Calculated properties

Crystal & Space group & Case & Functional & Result & experiment \\
\hline
L12 AuCu₃ & Pm3̄m & - & hybrid DFT (HSE06) & calculated E_gap 0.00 eV & band gap 0 eV (a metal, no gap) \\
CuSiPS & R3m & - & DFT (LDA) & atomic volume 17.1 A^3/atom & - \\
demicheleite-(Br) (BiSBr) & Pnma & +2.4% biaxial strain in the (010) plane & HSE06@PBE & calculated minimum vertical band gap 2.877 eV & BiSBr (Pnma): smallest direct gap 1.97 eV (nanostructure, diffuse reflectance) \\
Zr₂CdAl & P4/mmm & - & SOGGA & θD^el 321.9 K & - \\
Ni₃Se₄ & Fd3̄m & +1.5% equibiaxial strain in (001) & DFT (LDA) & DOS within ~0.4 eV of EF 0.667 states/eV per atom & - \\
AgGaSnSe₄ & Imma & - & DFT (r2SCAN) & atomic volume 24.5 A^3/atom & - \\
rutile GeO2 & P42/mnm & - & GW (G₀W₀@PBE) & calculated minimum vertical band gap 3.263 eV & band gap 4.68 eV (rutile) \\
MnFe₈Pd₂Ni & Pmm2 & - & HISS & calculated E_gap 0.00 eV & - \\
V₂MoSe₆ & P1 & atomic ordering with Cm symmetry & r2SCAN+D3(BJ) & DOS within ~0.4 eV of EF 0.407 states/eV per atom; ΔE relative to the C2/m configuration 10.61 meV per atom & - \\
Ca₃YPt₄ & I4/mmm & -0.75% [001] uniaxial strain & DFT (r2SCAN) & DOS within ~0.2 eV of EF 0.299 states/eV per atom; E_strain 0.334 meV per atom; uniaxial stress (+ tensile, − compressive) -0.669 GPa & - \\
Ti₃PtS₈ & R3̄m & +3% equibiaxial strain in (0001) & evGW@r2SCAN & calculated minimum vertical band gap 1.570 eV & - \\
YPtP & P-6m2 & - & LAK & enthalpy of formation -1.47 eV per atom & - \\
Lu3SbO3 & C2/m & - & hybrid DFT (HSE06) & calculated E_gap 0.69 eV & - \\
Y2O2Te & I4/mmm & -1% biaxial strain in the (110) plane & vdW-DF-cx & directionally averaged hole effective mass (harmonic mean) 0.414 m_e; E_strain 2.338 meV per atom; average in-plane stress (σxx + σyy)/2 (tensile > 0) -1.864 GPa & - \\
Cr₃NiSi₄ & R3 & - & SevenNet-0 (machine-learned potential) & Hill shear modulus 34.31 GPa; Young's modulus E in the Hill approximation 96.07 GPa; elastic constant C11 212.9 GPa; elastic constant C12 149.7 GPa; elastic constant C13 132.0 GPa; elastic constant C33 191.8 GPa & - \\
CdGd₃O & R3̄m & -3% [0001] uniaxial strain & DFT (r2SCAN) & magnetization M 0.00 μB per atom & - \\